DFT results

formula & symmetry & system & functional & remark & result & expt. \\
\hline
CaYCuGa & F-43m & - & HSEsol & - & volume 22.0 Å³ per atom & - \\
orthorhombic WMoB & Cmcm, orthorhombic & - & r2SCAN & - & electron-phonon coupling constant λ 0.444; mean free path l$_e$ of conduction electrons at 300 K 7.656 nm & - \\
orthorhombic ordered In$_{0.6}$Al$_{0.4}$As & Imm2, orthorhombic & cell parameters taken from In$_3$Al$_2$P$_5$ & LDA & - & calculated smallest valence-to-conduction band gap at the same k-point 0.872 eV & - \\
ZrMoSe4 & Pmmn & - & rVV10 & - & density of states within about 0.4 eV of the Fermi energy 0.638 states/eV per atom; polycrystalline shear modulus in the Voigt-Reuss-Hill approximation 17.60 GPa; E$_{VRH}$ 46.61 GPa; polycrystalline Poisson's ratio ν (Hill average) 0.324 & - \\
orthorhombic AuCaSb & Amm2, orthorhombic & - & PET-OMAD-S (machine-learned potential) & - & highest Γ-point phonon frequency of the simulation cell 197.2 cm-1 & - \\
orthorhombic ZrSi$_2$CGe$_2$ & Imm2, orthorhombic & (100) biaxial strain, ε = -1.5% & r2SCAN & - & length of lattice vector a 3.256 Å; b-axis length 3.825 Å; c-axis length 17.86 Å; density 4.550 g/cm³; mean NN distance 2.170 Å; minimum first-shell coordination distance d$_{min}$ of Ge 2.353 Å & - \\
trigonal Zn$_5$CdSe$_2$Te$_4$ & P3m1, trigonal & - & PBEsol & doubtful & mean clamped-ion dielectric constant 8.481; average lattice thermal conductivity at 300 K 6.633 W/(m K); lattice thermal conductivity perpendicular to the c axis at 300 K 7.271 W/(m K); lattice thermal conductivity in the c direction at 300 K 5.357 W/(m K); isotopically pure lattice thermal conductivity κ$_{pure}$ at 300 K, averaged over x, y and z 6.817 W/(m K); zero-frequency electronic refractive index (directional average) 2.912 & - \\
tetragonal AlIn$_4$CuTe$_8$ & P$\bar{4}$2m, tetragonal & - & mTASK & - & calculated E$_g$ 1.09 eV & - \\
orthorhombic Al$_4$AuPt$_5$Ca$_2$ & Cmmm, orthorhombic & uniaxial [001] strain of +1.5%, laterally clamped & r2SCAN & doubtful & density of states within about 0.4 eV of the Fermi energy 0.295 states/eV per atom; E(ε) − E(0) 3.565 meV/atom & - \\
rhombohedral Zn$_2$HgMgSe$_4$ & R3m, rhombohedral & - & PET-OMat-S (machine-learned potential) & - & polycrystalline shear modulus in the Voigt-Reuss-Hill approximation 19.59 GPa; E$_{VRH}$ 51.74 GPa; stiffness matrix element C11 75.18 GPa; stiffness matrix element C12 36.29 GPa; stiffness matrix element C13 30.43 GPa; stiffness matrix element C33 88.12 GPa & - \\
chalcopyrite magnesium silicon phosphide & - & uniaxial strain ε = +2% along [110] & AM05 & - & calculated smallest valence-to-conduction band gap at the same k-point 1.138 eV & unstrained MgSiP2 (I-42d): band gap 2.2 eV \\
chalcopyrite copper indium diselenide & - & - & r2SCAN & - & length of lattice vector a 5.803 Å; c-axis length 11.67 Å; density 5.683 g/cm³; mean NN distance 2.472 Å; minimum first-shell coordination distance d$_{min}$ of Cu 2.422 Å; first-shell Cu bond distance (max.) 2.422 Å & a = 5.785, c = 11.56 Å (chalcopyrite, 298 K), density 5.77 g/cm³ (chalcopyrite) \\